First-principles data

compound, space group, case, theory, remark, volume [Å³/atom], measured
VMnIrPt, Pmmm, -, r²SCAN-L, doubtful, 14, -
NiO, R-3m, -, HSE06, -, 9, NiO (Fm-3m): volume = 9.12 Å³/atom (diffraction)
Rb2AsBr5, I4mm, -, LDA, -, 33, -
Zr2W3N5, P-6m2, -, r²SCAN, -, 11, -
NiBi2, C2/m, at p = 0.5 GPa, HSEsol, -, 22, -
TaRuFeZn, F-43m, -, LAK, doubtful, 15, -
GaBP2, P3m1, -, GGA-PBEsol, -, 16, -
MgHfPtZn, F-43m, at p = 15 GPa, LAK, -, 16, -
RbSc2Cl7, Cmmm, -, r²SCAN, -, 26, -
2H-SiC, P6_3mc, uniaxially strained by -1.5% along [0001], AM05, -, 10, unstrained SiC (P63mc): volume = 10.34 Å³/atom (diffraction)
CsH2N, Cm, -, GGA-PBEsol, -, 18, -
MgLuNS, P4/mmm, -, GGA-PBEsol, -, 15, -
Mg2ScPd2, C2/m, -, PET-OMAD-S (machine-learned potential), -, 17, -
rutile WO2, -, -, HSE06, -, 11, WO2 (P21/c): volume = 11.09 Å³/atom (diffraction)
Cs3KAg2P2, Pm, -, r²SCAN+D3(BJ)-ATM, -, 33, -
Na2O, Fm-3m, -, PET-OMAD-S (machine-learned potential), -, 14, volume = 14.25 Å³/atom (diffraction)
γ-CuI, -, -, LDA, -, 25, volume = 27.74 Å³/atom (diffraction)
Au2ZnSnTe4, I-4, -, B3PW91, -, 32, -
Pb4ZnS2Te3, R3m, -, PBE0, -, 38, -
Cu2CdPbS4, I-42m, -, PET-MAD-S 1.6 (machine-learned potential), -, 22, -
Pd2Tl3, P-3m1, -, HSE03, -, 22, -
ordered Si0.5Ge0.25Sn0.25, Fmm2, -, optB88-vdW, -, 26, -
Sr2MnO3, Immm, -, GGA-PBEsol, -, 14, -
Li3RhO4, Cmmm, biaxially strained by -1% in the (010) plane, GGA-PBEsol, -, 9, -
MgCdZn2Te4, P3m1, -, r²SCAN+D3(BJ), -, 31, -
CrB-type ScSi, Cmcm, uniaxially strained by -1% along [010], r²SCAN, -, 18, -
RuCoPbO6, P312, at 8 GPa, PET-OMat-S (machine-learned potential), -, 11, -
CsTaO3, Pm-3m, -, r²SCAN, -, 14, -
B4PAsSb2, R3m, uniaxially strained by -1% along [11-20], LDA, -, 15, -
RbP3, I4/mcm, -, r²SCAN+D3(BJ), -, 32, -
La2S2Po, C2/m, -, GGA-PBEsol, -, 30, -
BaMg2PtSi, I4mm, -, optB86b-vdW, -, 23, -